Within r²SCAN+U, FeRhF8 [C2/m, No. 12] is found to have an enthalpy of formation of -2.0 eV per atom.
RbTaN2 [I-42d] was studied in r²SCAN, where its average volume per atom equals 20 Å³ per atom.
Within GGA-PBE, LaTeI [Pnma, No. 62] is found to have an average volume per atom of 36 Å³ per atom.
When HgCl (I4/mmm) is measured, the highest zone-centre phonon is 279 cm⁻¹ (Raman and infrared spectroscopy). Within r²SCAN+rVV10, calomel (mercurous chloride) is found to have a strongest IR peak position of 223 1/cm, an integrated intensity of the strongest infrared band of 187 km/mol per formula unit, a summed intensity of all IR-active modes per unit volume of 5.75 km/mol per Å³, a fraction of the total IR intensity in the strongest line of 61 % and a maximum zone-center phonon frequency without the nonanalytic correction of 266 1/cm.
AuAlTe2 [Ibam, No. 72] was studied in r²SCAN+rVV10, where its density ρ equals 6.80 g cm⁻³, its formation energy ΔEcp relative to the most competing phases equals 6 meV atom⁻¹ and its cohesion energy equals 3.48 eV per atom.
Within r²SCAN+rVV10, calcium hydroxide [Pmn21, No. 31] is found to have a calculated direct gap Eg^dir of 4.82 eV.
AlAcTeO6 [P312] was studied in HSE, where its enthalpy of formation equals -2.5 eV per atom.
Within r²SCAN+U, NbMoF6 [P4/mmm, No. 123] is found to have a net magnetization of 0.1 μ_B/atom.